DFT results

## Ti3CuAl2 (Pm, #6)
hybrid DFT (HSE06) results
N(E) within ~0.2 eV of E_F: 0.390 states/eV per atom

## Ti2V (Cmcm, #63)
HSEsol+SOC results
remark: doubtful: the k-mesh, or the interpolation on it, may be too coarse
N(E) within ~0.2 eV of E_F: 0.744 states/eV per atom

## Ta2Hf5 (I4/mmm, #139)
vdW-DF results
N(E) within ~0.2 eV of E_F: 1.544 states/eV per atom

## L10 NiFe, +1.5% biaxial strain parallel to (110), zero out-of-plane strain
HSE03 results
N(E) within ~0.2 eV of E_F: 0.385 states/eV per atom
near-E_F spin polarization: -41.97 %
largest on-site spin moment: 3.418 Bohr magnetons
strain energy E_s: 16.98 meV atom⁻¹
average in-plane stress (tensile positive): 3.616 GPa
expt.: unstrained NiFe (alloy, Fm-3m): ordered moment = 2.6 μB (for Fe, neutron diffuse scattering)

## ZrNi4Ga (F-43m, #216)
DFT (PBEsol) results
N(E) within ~0.2 eV of E_F: 0.837 states/eV per atom
isotropic shear modulus μ (Hill approximation): 67.28 GPa
VRH Young's modulus: 180.7 GPa
elastic stiffness c11: 259.4 GPa
elastic stiffness c12: 158.2 GPa
elastic stiffness c44: 81.41 GPa

## TiPt2Se6 (P-3m1, #164)
MS-B86bl results
N(E) within ~0.2 eV of E_F: 0.187 states/eV per atom

## VPd2Zn (P4/mmm, #123), keeping the VNi2Zn lattice
DFT (PBEsol) results
N(E) within ~0.2 eV of E_F: 0.441 states/eV per atom
Fermi velocity averaged over the Fermi surface: 5.095 10⁵ m/s

## TaW2B6 (R-3m, #166), -1% [11-20] uniaxial strain
DFT (r2SCAN) results
N(E) within ~0.2 eV of E_F: 0.285 states/eV per atom
strain energy E_s: 1.327 meV atom⁻¹
longitudinal stress in uniaxial tension (+) or compression (−): -5.129 GPa

## WPt2Cu (P4/mmm), +1.5% biaxial strain in the (100) plane
DFT-LDA results
N(E) within ~0.2 eV of E_F: 0.456 states/eV per atom
Fermi velocity averaged over the Fermi surface: 5.595 10⁵ m/s
strain energy E_s: 9.569 meV atom⁻¹
average in-plane stress (tensile positive): 7.137 GPa

## LaAg2Al2 (I4/mmm, #139), +1.5% biaxial strain parallel to (110), zero out-of-plane strain
DFT (PBEsol) results
N(E) within ~0.2 eV of E_F: 0.667 states/eV per atom
strain energy E_s: 5.369 meV atom⁻¹
average in-plane stress (tensile positive): 2.609 GPa

## HfWTi2Si4 (Pmm2)
DFT (r2SCAN) results
N(E) within ~0.2 eV of E_F: 0.498 states/eV per atom

## SrCuGe (P-6m2, #187)
hybrid DFT (HSE06) results
N(E) within ~0.2 eV of E_F: 0.492 states/eV per atom
Fermi velocity averaged over the Fermi surface: 5.877 10⁵ m/s

## TiNiPd2 (P4/mmm, #123), P = 6 GPa
optB86b-vdW results
N(E) within ~0.2 eV of E_F: 0.515 states/eV per atom
Fermi velocity averaged over the Fermi surface: 2.090 10⁵ m/s

## Bi2Ga2AlSb5 (R3m), on the lattice of In2Ga2AlSb5
hybrid DFT (HSE06) results
N(E) within ~0.2 eV of E_F: 0.307 states/eV per atom

## TaNiSi4 (R-3m, #166)
r²SCAN+rVV10 results
N(E) within ~0.2 eV of E_F: 0.409 states/eV per atom

## PtNiSi4 (R-3m, #166)
DFT (r2SCAN) results
N(E) within ~0.2 eV of E_F: 0.300 states/eV per atom
isotropic shear modulus μ (Hill approximation): 24.30 GPa
VRH Young's modulus: 69.42 GPa
elastic stiffness c11: 204.6 GPa
elastic stiffness c12: 156.8 GPa
elastic stiffness c13: 123.8 GPa

## YZr2N3 (I4/mmm, #139)
WC results
N(E) within ~0.2 eV of E_F: 0.265 states/eV per atom

## MoNiGa (I4mm, #107), keeping the TaNiGa lattice
optPBE-vdW results
N(E) within ~0.2 eV of E_F: 0.689 states/eV per atom
Fermi velocity averaged over the Fermi surface: 3.503 10⁵ m/s
orientationally averaged unscreened plasma frequency: 4.532 eV
free-carrier plasma energy in the ab plane: 4.898 eV
ħω_p,c: 3.691 eV
orientationally averaged ρλ figure of merit: 10.36 10⁻¹⁶ Ω m²

## Ni2Ge (P6_3/mmc, #194), biaxially strained by -1% in the (11-20) plane
hybrid DFT (HSE06) results
N(E) within ~0.2 eV of E_F: 0.411 states/eV per atom
strain energy E_s: 1.721 meV atom⁻¹
average in-plane stress (tensile positive): -2.379 GPa

## TaMoCN (Pmn2_1, #31)
mBEEF results
N(E) within ~0.2 eV of E_F: 0.367 states/eV per atom

## Ru4RhAg (P-6m2)
DFT (PBEsol) results
N(E) within ~0.2 eV of E_F: 1.012 states/eV per atom
isotropic shear modulus μ (Hill approximation): 118.3 GPa
VRH Young's modulus: 309.2 GPa
elastic stiffness c11: 503.7 GPa
elastic stiffness c12: 189.6 GPa
elastic stiffness c13: 145.9 GPa

## CaC2-type YC2, +1% [110] uniaxial strain
DFT (PBEsol) results
N(E) within ~0.2 eV of E_F: 0.253 states/eV per atom
Fermi velocity averaged over the Fermi surface: 9.345 10⁵ m/s
strain energy E_s: 0.890 meV atom⁻¹
longitudinal stress in uniaxial tension (+) or compression (−): 2.098 GPa

## LaYSbN2 (I4mm)
DFT-LDA results
N(E) within ~0.2 eV of E_F: 0.760 states/eV per atom

## Ru5Ni (P-6m2, #187), +3.6% [1-100] uniaxial strain
hybrid DFT (HSE06) results
N(E) within ~0.2 eV of E_F: 0.679 states/eV per atom
strain energy E_s: 23.58 meV atom⁻¹
longitudinal stress in uniaxial tension (+) or compression (−): 16.15 GPa